Simulation summary

Within DFT (PBE), V2OSe2 (space group I4/mmm, #139) is found to have a net magnetization of 0.0 μ_B/atom.
NaCuF4 (space group P21/c, #14) was studied in DFT (PBE), where its net magnetization equals 0.0 μ_B/atom.
Experimentally, MnAs (phase not stated) has a saturation moment per atom of 1.7 μB (low-temperature saturation value). Within r2SCAN meta-GGA, MnAs (space group P6/mmm, #191) is found to have a net magnetization of 0.5 μ_B/atom.
Cs2SrMgH6 (space group Fm-3m, #225) was studied in r2SCAN meta-GGA, where its net magnetization equals 0.0 μ_B/atom.
Within DFT (PBE), Co2As (space group P-62m, #189) is found to have a net magnetization of 0.4 μ_B/atom.
Within HSE06 hybrid DFT, O3-NaCrO2 (space group R-3m, #166) is found to have a net magnetization of 0.0 μ_B/atom.
Within optB86b-vdW, Au4P2S6 (space group P1, #1) is found to have a net magnetization of 0.0 μ_B/atom.
Lu2TiO5 (space group Pnma, #62) was studied in r2SCAN meta-GGA, where its net magnetization equals 0.0 μ_B/atom.
MnUTiO6 (space group P312) was studied in r2SCAN+U, where its net magnetization equals 0.6 μ_B/atom.
RbOsO3F3 (space group R3, #146) was studied in r2SCAN meta-GGA, where its net magnetization equals 0.0 μ_B/atom.
YCrO3 (space group Pnma) was studied in DFT (PBE), where its net magnetization equals 0.0 μ_B/atom.
RaBaReO4 (space group I4mm, #107) was studied in r2SCAN meta-GGA, where its net magnetization equals 0.0 μ_B/atom.
NdIrSi3 (space group I4mm, #107) was studied in DFT (PBE) (remark: 4f moments left out), where its net magnetization equals 0.0 μ_B/atom.
Experimentally, Gd3Ni2 (C2/m) has a net moment of 4.2 μB/atom (at 5 K, by magnetisation, on a polycrystal). Within DFT (PBE), Gd3Ni2 (space group C2/m, #12) is found to have a net magnetization of 1.5 μ_B/atom.
Within r2SCAN meta-GGA, Nb3Co2Si (space group Fd-3m, #227) (remark: the magnetic order is undecided) is found to have a net magnetization of 0.4 μ_B/atom.
Within HSEsol, BaCu2In2Se5 (space group P2221, #17) is found to have a net magnetization of 0.0 μ_B/atom.